DFT results

Ga8CoSc2 (space group #123) / r2SCAN / rigidity modulus 56 GPa / elastic modulus 140 GPa
Nb5S2 (space group #139) / rev-vdW-DF2 / net magnetization 0.00 μB per atom
W2Gd2O9 (space group #14) / HSE06 / calculated smallest direct gap 4.74 eV / calculated band gap with SOC 4.70 eV
BaKPO4 (space group #62), temperature: 300 / Boltzmann equation in the hybrid HSE06 / average lattice thermal conductivity at 300 K from the Boltzmann transport equation (HSE06) 0.84 W/m·K / smallest principal value of the HSE06 BTE lattice thermal conductivity tensor at 300 K 0.76 W/m·K / κL,max/κL,min at 300 K (HSE06, BTE) 1.18 / HSE06-BTE average phonon linewidth normalized by frequency at 300 K 5.70 % / κC/(κP + κC) at 300 K (phonon BTE, HSE06) 37.00 %
La2Te (space group #62) / r2SCAN+rVV10 / formation energy from the elements -1.19 eV atom⁻¹
Hg7Na(111) surface (space group #225) / r2SCAN / E_surf 0.25 J m⁻²
Ba2P2Se6 (space group #14) / r2SCAN+rVV10 / average volume per atom 28.6 Å³/atom [measured: volume 28.68 Å³/atom (diffraction)]
defect chalcopyrite Ga2MnSe4 / r2SCAN, for one domain at 0 K / abs(d33) 0.0 pC/N